First-principles data

When tetragonal SrAu2As2 (#139) (cell parameters taken from SrPd2As2) is calculated with HSE12s, the density of states within about 0.2 eV of the Fermi level is 0.285 states/eV per atom. When tetragonal SrGa3Si (#107) is calculated with DFT-r2SCAN, the Drude plasma energy (mean over directions) is 5.171 eV, the Drude plasma energy (in the basal plane) is 6.105 eV, the Drude plasma energy (along c) is 2.379 eV, the resistivity times mean free path, ρλ (mean over directions) is 20.64 10⁻¹⁶ Ω m², the resistivity times mean free path, ρλ (in the basal plane) is 15.33 10⁻¹⁶ Ω m² and the resistivity times mean free path, ρλ (along c) is 67.20 10⁻¹⁶ Ω m². When tetragonal rutile SnO2 ((100)-plane biaxial strain: +1.5%) is calculated with DFT-HSE06, the lowest optical phonon at the zone centre (negative if imaginary) is 139.1 cm⁻¹. We ran DFT-HSE06 on orthorhombic ordered In0.25Ga0.75P0.5Sb0.5 (#38) and found that its lowest optical phonon at the zone centre (negative if imaginary) is 50.38 cm⁻¹. We ran DFT-PBEsol on rhombohedral ordered Sc0.625Al0.375N (#166) and found that its mean electron effective mass is 0.31 electron masses. We ran PET-OMAD-S (machine-learned potential) on InGaP2 (C2/m) and found that its volume is 18.3 Å³ per atom. When CsMgAgO2 (Cmme) is calculated with DFT-r2SCAN, the hole mass (harmonic mean over directions) is 0.710 m_e. When tetragonal ordered CuIn0.5Ga0.5Te2 (#82) ((110)-plane biaxial strain: +0.75%) is calculated with DFT-HSE06, the computed band gap is 1.12 eV. Experiment gives CuIn0.5Ga0.5Te2 (alloy, I-42d) a band gap of 1.27 eV (film, optical absorption). When LiTlS (P3m1) (+1.12% shear strain between [0001] and [1-100]) is calculated with DFT-PBEsol (remark: without LO-TO splitting), the highest zone-center phonon frequency is 374 cm⁻¹. When trigonal MgYAg2Si2 (#164) is calculated with PET-OMat-S (machine-learned potential), the formation energy is -0.33 eV per atom. We ran DFT-PBEsol on orthorhombic TaMoRuPt (#40) and found that its volume is 15.3 Å³ per atom. When TaMo5 (Cmmm) is calculated with HSEsol, the density of states within about 0.2 eV of the Fermi level is 0.412 states/eV per atom.